[r2SCAN+U] vanadium(II) oxide (space group #59): free path beyond which half of the heat is carried at 300 K by the Boltzmann equation in r2SCAN+U = 76.3 nm, share of the heat-carrying phonons' scattering that is by four-phonon collisions at 300 K by the Boltzmann equation in r2SCAN+U = 6.0 %
[r²SCAN] orthorhombic praseodymium scandium oxide, (100) surface plane: surface energy = 1.34 J/m2
[r²SCAN] Ca₂Rh₃Si (space group #166): mean ε2 of the transitions between bands from 800 to 2500 nm = 32.4, mean absorption of a small sphere in water from 700 to 1350 nm = 5.3 μm² per μm³, mean absorption of a small sphere in water from 400 to 700 nm = 18.3 μm² per μm³
[r²SCAN] ZnZrN2 (space group Pna21): net magnetic moment = 0.00 μB/atom
[r2SCAN with the coupling to phonons] Cu₇Ag (space group #47): Sommerfeld coefficient γ in r2SCAN, with any correction for spin-orbit coupling = 6.06 mJ/(mol K²)
[r2SCAN+rVV10] chalcopyrite copper indium selenide, (110) surface plane: surface energy = 0.54 J/m2
[r²SCAN] TiTaAl₆ (space group #123): shear modulus = 109 GPa, Young's modulus = 254 GPa
[Boltzmann equation in the hybrid HSE06] MgVO₃ (space group #63), temperature: 300: mean width of the phonons, as a share of their frequency, at 300 K by the Boltzmann equation in HSE06 = 1.51 %, share of the lattice thermal conductivity that is tunnelling between modes at 300 K by the Boltzmann equation in HSE06 = 2.22 %
[HSE06+D3] C3H8ON2F (space group P1): net magnetic moment = 0.00 μB/atom
[r²SCAN] FeNi₄ (space group #87): density = 8.95 g/cm³, energy above competing phases = 44 meV/atom, cohesive energy = 4.72 eV/atom, states at Fermi level = 1.01 per eV per atom; vs experiment: Fe0.2Ni0.8 (alloy, fcc, Fm-3m): density 8.65 g/cm³ (298 K)
[r²SCAN] KSmGeSe₄ (space group #4): shear modulus = 13 GPa, Young's modulus = 33 GPa
[isotropic Eliashberg theory in r2SCAN] Dy₂MgSi₂ (space group #127): superconducting temperature by isotropic Eliashberg theory in r2SCAN, with any correction for spin-orbit coupling = 0.0 K
[G0W0 with the Wannier-Mott model (from r2SCAN)] Li2CdGeS4 (space group Pmn21) (remark: with the binding by the Wannier-Mott model): calculated optical gap by G0W0 and the Bethe-Salpeter equation = 3.99 eV, energy of the lowest direct exciton by G0W0 and the Bethe-Salpeter equation = 3.99 eV; vs experiment: band gap 3.1 eV (powder, diffuse reflectance)
[r²SCAN] cobalt monoboride (space group #62): density = 7.67 g/cm³, energy above competing phases = -128 meV/atom, cohesive energy = 5.75 eV/atom, states at Fermi level = 0.11 per eV per atom; vs experiment: density 7.25 g/cm³ (single crystal, 291 K, specific gravity)
[r²SCAN] Ti2Ta3B6 (space group Cmmm): bulk modulus = 276 GPa
[r²SCAN] DyMnGe (space group #62): bulk modulus = 83 GPa